Formula; Symmetry; Case; measured; Theory; Remark; Result
YPbPS; P4/mmm; -; -; GGA-PBE; -; "polycrystalline shear modulus in the Voigt-Reuss-Hill approximation 41.33 GPa; Hill-averaged Young's modulus 103.5 GPa; single-crystal elastic constant C11 130.3 GPa; single-crystal elastic constant C12 63.88 GPa; single-crystal elastic constant C13 21.04 GPa; single-crystal elastic constant C33 154.2 GPa"
ScCd4; I4/m; -1% uniaxial strain along [001]; -; GGA-PBEsol; -; "lattice parameter along the a axis 6.736 Å; c 4.513 Å; D_calc 8.023 g/cm3; ⟨dNN⟩ 2.944 Å; minimum first-shell distance around Sc 3.072 Å; longest Sc bond length in the first coordination shell 3.138 Å"
Zr₄Ti₂NbMoSi₈; Cm; uniaxial strain ∥ [010]: -2.4%; -; rSCAN; -; DOS within ~0.4 eV of EF 0.454 states/eV per atom
TiSiO4; Cmmm; -; -; WC; -; electron effective mass 0.80 m0
hafnium zirconium titanium oxide HfZr₂TiO₈; Cm; uniaxial strain ∥ [100]: -3.6%; -; SevenNet-0 (machine-learned potential); -; V/N 13.8 Å³ per atom
Co5Ru3Si2Ge2; Pmm2; on the lattice of Co5Ni3Si2Ge2; -; GGA-PBE; -; "⟨dNN⟩ 2.307 Å; average distance from the Ru site to the atoms in its nearest-neighbour shell 2.599 Å"
EuPdCd; Pnma; -; volume = 23.61 Å³/atom (diffraction); PBE+U; -; V/N 24.8 Å³ per atom
YGaAl2N4; P-42m; -; -; WC; -; directionally averaged hole effective mass (harmonic mean) 1.549 m0
Na₂LiSbO₄; P6̄m2; (0001)-plane biaxial strain: +1%, cell clamped out of plane; -; GGA-PBEsol; without LO-TO splitting; highest phonon wavenumber at q = 0 (without LO–TO splitting) 786 cm⁻¹
cubic strontium fluoride; Fm3̄m; -; highest zone-centre phonon = 383 cm⁻¹ (fluorite, 300 K); GGA-PBE; without LO-TO splitting; highest phonon wavenumber at q = 0 (without LO–TO splitting) 272 cm⁻¹
RbNaMg2F6; P4/mmm; -; -; PET-MAD-S 1.6 (machine-learned potential); -; V/N 12.5 Å³ per atom
Li2CuSb; F-43m; +2% biaxial strain in the (001) plane; -; PET-MAD-S 1.6+D3(BJ) (machine-learned potential); -; "total energy per atom referenced to zero strain 2.554 meV atom⁻¹; average in-plane stress (tensile positive) 1.365 GPa"